Computed values

Q: What does DFT-LDA give for perovskite SrTiO3 with 6 Ca for Sr in 8 formula units (one quasi-random cell, stress-free, space group P42mc, pseudocubic axes a ≤ b ≤ c) (remark: not checked against measurements)?
A: The unit-cell edge length a is 3.783 Å, the lattice parameter b is 3.783 Å, the lattice parameter c is 3.828 Å and the V per formula unit is 54.77 Å3.

Q: What does DFT (r2SCAN) give for wurtzite GaN alloyed with La at 16.7% of the cation sites ((0001) layer biaxially strained by -2%, one Ga40La8N48 quasirandom cell, no configurational averaging) (remark: not checked against measurements)?
A: The unit-cell edge length a is 3.255 Å and the lattice constant c is 5.421 Å.

Task: estimate the r2SCAN+rVV10 result for wz-AlN:Mg,Ti with 8.33% Mg and 8.33% Ti as percentages of all cation sites ((0001) layer biaxially strained by -1%, one Al40Mg4Ti4N48 quasirandom cell, no configurational averaging) (remark: not checked against measurements).
Answer: unit-cell edge length a 3.116 Å and lattice constant c 5.015 Å

Task: estimate the DFT (PBEsol) result for layered hexagonal phase of Al0.67Sc0.33N containing calcium at 2.08% and hafnium at 2.08% of the cation sites, constrained to stay flat (cell and ions relaxed to zero stress, single Al30Sc16HfCaN48 SQS cell) (remark: not checked against measurements).
Answer: unit-cell edge length a 3.457 Å and lattice constant c 4.296 Å

Task: estimate the DFT-LDA result for SrZrO3 with the perovskite structure ((110) film, 0% epitaxial strain, P-1 structure, pseudocubic cell with a ≤ b) (remark: not checked against measurements).
Answer: unit-cell edge length a 4.047 Å, lattice parameter b 4.061 Å, lattice parameter c 4.055 Å, V per formula unit 66.65 Å3, avg. ∠M–X–M (X = anion linking MX₆ octahedra) 154.2 ° and maximum absolute deviation of the lattice angles α, β, γ from 90° 0.3 °

Experimentally, Sr2Cu2O5 (Pbam) has a = 5.424, b = 10.837, c = 3.731 Å (powder X-ray diffraction, on the paper's own axes).
Q: What does DFT (r2SCAN) give for Sr2Cu2O5 [Pbam] (axes c < a < b)?
A: The lattice parameter along the a axis is 5.481 Å, the lattice parameter b is 10.890 Å and the lattice parameter c is 3.701 Å.

Q: What does r2SCAN+rVV10 give for MgO in the B1 (NaCl) phase ((001) film pseudomorphic on NbN, I4/mmm phase, pseudocubic notation with a ≤ b) (remark: not checked against measurements)?
A: The unit-cell edge length a is 4.405 Å, the lattice parameter b is 4.405 Å, the lattice parameter c is 4.075 Å and the V per formula unit is 19.77 Å3.

Task: estimate the DFT (PBEsol) result for GaN, layered hexagonal, buckling suppressed by constraint, Y dopant on 8.33% of cation sites (cell and ions relaxed to zero stress, single Ga44Y4N48 SQS cell) (remark: not checked against measurements).
Answer: unit-cell edge length a 3.370 Å and lattice constant c 4.711 Å

Task: estimate the DFT (r2SCAN) result for layered hexagonal (held flat) GaN with Y on 41.7% of the cation sites (stress-free, one quasi-random Ga28Y20N48 cell) (remark: not checked against measurements).
Answer: unit-cell edge length a 3.623 Å and lattice constant c 4.833 Å

Q: What does r2SCAN+rVV10 give for Zr-alloyed anatase TiO2 with 1 Zr on the Ti sublattice per 8 formula units ((001) film at +2% biaxial strain, space group P2, the ideal anatase cell's axes a ≤ b) (remark: not checked against measurements)?
A: The unit-cell edge length a is 3.877 Å, the lattice parameter b is 3.877 Å, the lattice parameter c is 9.446 Å, the V per formula unit is 35.50 Å3 and the maximum absolute deviation of the lattice angles α, β, γ from 90° is 0.2 °.

Q: What does r2SCAN+rVV10 give for rutile TiO2 with 7 Ge for Ti in 8 formula units (one quasi-random cell, stress-free, space group Immm, the ideal rutile cell's axes a ≤ b) (remark: not checked against measurements)?
A: The unit-cell edge length a is 4.428 Å, the lattice parameter b is 4.428 Å, the lattice parameter c is 2.887 Å, the V per formula unit is 28.30 Å3 and the maximum absolute deviation of the lattice angles α, β, γ from 90° is 0.2 °.

Experiment gives TiRe (Pm-3m) a = 3.118 Å (diffraction).
Q: What does DFT (r2SCAN) give for cubic TiRe [Pm-3m]?
A: The lattice parameter along the a axis is 3.1036 Å.